Calculated properties

As measured, TiC (Fm-3m) has a mean surface energy of 1.19 J/m² (face). At the DFT (PBEsol) level, a (110)-oriented surface of rock-salt titanium(IV) carbide (#225) (t_film = 10.7 Å) (remark: doubtful: it includes the strain energy of another functional's geometry) shows a surface energy σ of 3.90 J m⁻². According to r2SCAN+rVV10, EuB6 (Pm-3m) has a maximum site-projected spin moment of 6.707 μ_B. Experimentally, RbO3Br (R3m) has a formation enthalpy of -367.3 kJ/mol (298.15 K, National Bureau of Standards evaluation of thermochemical measurements). At the MACE-MPA-0 (machine-learned potential) level, RbO₃Br (#160) (remark: doubtful: it relaxed to a cell whose proportions differ from the given one's by over 8%) shows a formation energy of -0.85 eV atom⁻¹. According to DFT (PBE), a (100)-oriented surface of manganese aluminium boride MAB phase (t_film = 7.2 Å) has a mean NN distance of 2.010 angstrom, a slab thickness between the outermost nuclei of 5.906 angstrom and a shortest interatomic contact of 1.752 angstrom. At the DFT (PBEsol) level, calcium pernitride (#139) shows a near-Fermi-level density of states (DOS, window half-width ≈ 0.2 eV) of 0.430 states/eV per atom and an average vF of 5.646 10⁵ m/s. At the optB88-vdW level, a neutral Al-site vacancy (6-fold site) in YScAlN₃ (#6) (simulation box of 24 atoms) (remark: doubtful: the moment doesn't fit the electron count, so bands are partly filled on this k-mesh) shows a net spin magnetic moment per cell of 2.249 μ_B and a maximum site-projected spin moment of 0.364 μ_B. According to PBE+D3(BJ), an ultrathin sheet of ZrSnS₂Se₂ (#8) (2 ML) has a near-Fermi-level density of states (DOS, window half-width ≈ 0.2 eV) of 0.154 states/eV per atom. According to DFT (PBE), a (110)-oriented surface of LiSi₂N₃ (#36) (t_film = 9.2 Å) has a valence band maximum below the vacuum level of 5.51 eV. At the DFT (PBEsol) level, a (100)-oriented surface of magnesium metasilicate (#12) (t_film = 5.2 Å) shows a mean NN distance of 1.768 angstrom, a slab thickness between the outermost nuclei of 3.921 angstrom and a shortest interatomic contact of 1.633 angstrom. At the DFT (PBE) level, a (001)-oriented surface of tetragonal germanium(IV) oxide (t_film = 7.3 Å) shows a mean NN distance of 1.858 angstrom, a slab thickness between the outermost nuclei of 6.189 angstrom and a shortest interatomic contact of 1.820 angstrom. At the PBEsol+D3(BJ) level, a neutral P-on-Zn antisite defect in zinc tin diphosphide (#115) (relative to the pure elements, supercell of 32 atoms) (remark: doubtful: it includes the strain energy of another functional's geometry) shows a defect formation energy of 2.83 eV. As measured, bulk SiP2 (Pnma) has an optical gap of 2.06 eV (5.5 K, A-exciton photoluminescence). At the r2SCAN meta-GGA level, a (001)-oriented surface of pyrite-type silicon diphosphide (#205) (t_film = 8.5 Å) shows a calculated bandgap of 0.00 eV. At the SevenNet-l3i5 (machine-learned potential) level, Hf substituting for Zr (6-fold site) in Ba2Zr7O16 (R-3) (1 in 7) shows a substitutional energy of -0.69 eV. At the r2SCAN meta-GGA level, a Cd-on-Al substitution (6-fold site) in Sc₃YAl₂N₆ (#5) (sublattice concentration 1/6) shows a substitutional energy of 4.28 eV. According to r2SCAN meta-GGA, a (010)-oriented surface of Ta₂WMo₂ (#69) (t_film = 4.6 Å) has a WF of 4.61 eV. At the PBE+D3 level, a neutral P-site vacancy (site 2 of 2) in ordered AlP₀.₇₅As₀.₂₅ (#38) (32-atom supercell at -1.2% equibiaxial strain parallel to (001), pure elements as reservoirs) (remark: doubtful: it includes the strain energy of another functional's geometry) shows a defect formation energy of 4.07 eV. According to DFT (PBE), a (112̄0)-oriented surface of ordered GaP₀.₂As₀.₈ (#160) (t_film = 6.0 Å) has a valence band maximum below the vacuum level of 5.08 eV. According to HSE06@PBE, a (100)-oriented surface of ordered Ge₀.₅Si₀.₅O₂ (#31) (t_film = 7.0 Å) has a valence band maximum below the vacuum level of 8.34 eV. At the AM05 level, a (010)-oriented surface of Cu₂NiSn (#11) (t_film = 4.3 Å) shows a WF of 4.45 eV. According to DFT (PBE), the (111) surface of Al3Co (Pm-3m) (10.8 Å film) (remark: doubtful: it includes the strain energy of another functional's geometry) has a surface energy σ of 0.69 J m⁻². Experimentally, undoped HgGa2S4 (I-4) has a band gap of 2.84 eV. According to DFT (PBE), a Cd-on-Hg substitution in defect chalcopyrite mercury gallium sulfide (#82) (sublattice concentration 1/5) has a calculated widest band gap in the vicinity of the Fermi level of 1.761 eV and a calculated highest occupied to lowest unoccupied eigenvalue gap of 1.761 eV. At the r2SCAN meta-GGA level, Zn₆S₂Se₃Te (#6) shows a formation energy of -0.81 eV atom⁻¹. According to DFT (PBE), a neutral O-site vacancy (site 3 of 3) in K₂NaNb₃O₉ (#156) (simulation box of 30 atoms) has a largest atomic shift in the host crystal of 0.352 angstrom. According to DFT-LDA, MoTaS₃Se (#156) (remark: doubtful) has a near-Fermi-level density of states (DOS, window half-width ≈ 0.4 eV) of 0.354 states/eV per atom. According to r2SCAN meta-GGA, an ultrathin sheet of plumbous bromide (#164) (2 ML) has a valence band maximum below the vacuum level of 7.18 eV. At the DFT (PBE) level, a neutral In-site vacancy (next to 4 As) in In₃Ga₄As₃Sb₄ (#8) (simulation box of 42 atoms) shows a calculated highest occupied to lowest unoccupied eigenvalue gap of 0.000 eV. According to PBE+D3, the (100) surface of Mg2SnSiN4 (I-4) (4.7 Å film) has an EA of 3.34 eV. Experimentally, bulk NiBi (B8_1, P63/mmc) has a band gap of 0 eV (a metal, no gap). According to DFT (PBE), a (101̄0)-oriented surface of NiAs-type nickel bismuthide (#194) (t_film = 3.6 Å) has a calculated bandgap of 0.00 eV. At the PBE+D2 level, an ultrathin sheet of CdCl2-type nickelous chloride (3 ML) shows a valence band maximum below the vacuum level of 6.46 eV. At the DFT (PBEsol) level, a (112̄0)-oriented surface of ordered Si₀.₅Ge₀.₂₅Sn₀.₂₅ (#156) (4.0 Å thick hydrogen-passivated film) shows a distance between the slab's top and bottom atomic planes, not counting H of 2.180 angstrom and a d_min (non-H atoms only) of 2.342 angstrom. Experiment gives YSi (Cmcm) a formation enthalpy of -135 kJ/mol (298 K). At the DFT (PBE) level, CrB-type yttrium monosilicide shows a formation energy of -0.87 eV atom⁻¹. At the r2SCAN+rVV10 level, GeSi3C3Sn (Pmm2) (remark: doubtful: it includes the strain energy of another functional's geometry) shows a formation energy of 0.20 eV atom⁻¹.